How well do first-principles methods describe C9H8O4S (P-1)?

Volume. Calculations give 9.86 Å³/atom with r2SCAN+rVV10. In the lab it is 10.56 Å³/atom (296 K, diffraction).